Calculated properties

| Crystal | Symmetry | System | Functional | Remark | Calculated band-gap energy [eV] | measured |
|---|---|---|---|---|---|---|
| dipotassium hexafluorostannate | P-31m | - | HSE06 | - | 7.91 | - |
| RhFeZr2 | Cmmm | - | r²SCAN | - | 0.00 | - |
| AgCuY | C2/m | - | vdW-DF2 | - | 0.00 | - |
| Al2GaP2As | P3m1 | at 2 GPa | TASK | - | 2.25 | - |
| BeZn3S4 | P-43m | - | HSE06 | - | 4.04 | - |
| Al8Ag2RhTi | P422 | - | PBEsol+SOC | - | 0.00 | - |
| ordered TiS1.5Se0.5 | C2/m | on the lattice of Zr2S3Se | HISS | - | 1.51 | - |
| Sn3S2Se4 | P3m1 | +0.5% uniaxial strain along [0001] | r²SCAN+D3(BJ) | - | 0.95 | - |
| famatinite-type In0.25Ga0.75N | - | - | r²SCAN+D3(BJ) | - | 1.42 | In0.25Ga0.75N (alloy, wurtzite, P63mc): band gap = 2.71 eV (film, spectroscopic ellipsometry) |
| Ag2H6N2IBr | Pm | - | LDA | - | 1.95 | - |
| ordered PbSe0.8Te0.2 | R-3m | at 4 GPa | r²SCAN | - | 0.53 | - |
| ZnCsAs | C2/m | - | MS0 | - | 1.15 | - |
| ZnRh2Ca2 | Immm | - | HISS | doubtful: it relaxed to a cell whose proportions differ from the given one's by over 8% | 0.00 | - |
| Sn2HfGeO8 | Pmmm | - | CAM-B3LYP | - | 6.24 | - |
| Sn6CSi3 | R3m | - | LDA | - | 0.00 | - |
| CuLaY2 | P4mm | - | PBEsol+SOC | - | 0.00 | - |
| InSrNaF6 | P312 | - | HSEsol | - | 7.70 | - |
| inverse perovskite InSc3N | - | -1.2% uniaxial strain along [110] | HSE06 | - | 0.00 | - |
| CaScS2 | R-3m | - | HSE06 | - | 0.00 | - |
| PdPtRhTa | I-4m2 | - | HSE06 | - | 0.00 | - |
| AlBN2 | Pmc21 | -2.4% biaxial strain in the (100) plane | WC | - | 4.55 | - |
| rubidium hexafluoroplatinate(IV) | Fm-3m | - | HSE06@PBE | - | 4.89 | - |
| hafnium(IV) selenide | R-3m | - | HISS | - | 1.37 | HfSe2 (P-3m1): band gap = 1.13 eV |
| Al3GaAsSb3 | R3m | -1.5% uniaxial strain along [1-100] | TASK | - | 1.25 | - |
| Zn2Ag2Y | I4/mmm | +1.2% biaxial strain in the (110) plane | HSEsol | - | 0.00 | - |
| In4Sr | I4/mmm | on the lattice of KIn4 | HSE06 | - | 0.00 | - |
| copper(I) arsenide | P6_322 | - | PBEsol | - | 0.00 | - |
| PtCuF6 | R-3 | +2% uniaxial strain along [0001], other dimensions held | PBEsol+DMFT | - | 2.53 | - |
| ilmenite-type ZnTiO3 | R-3 | +1.2% biaxial strain in the (0001) plane | HISS | - | 5.50 | unstrained ZnTiO3 (R-3): band gap = 3.1 eV |
| NbTaAu3Ag3S8 | C222 | - | HSE06 | - | 1.93 | - |
| Sc3CuN2S2 | P-4m2 | - | HISS | - | 2.79 | - |
| MgAs2 | I4_122 | +1.8% shear strain between [110] and [001] | rSCAN | - | 1.14 | - |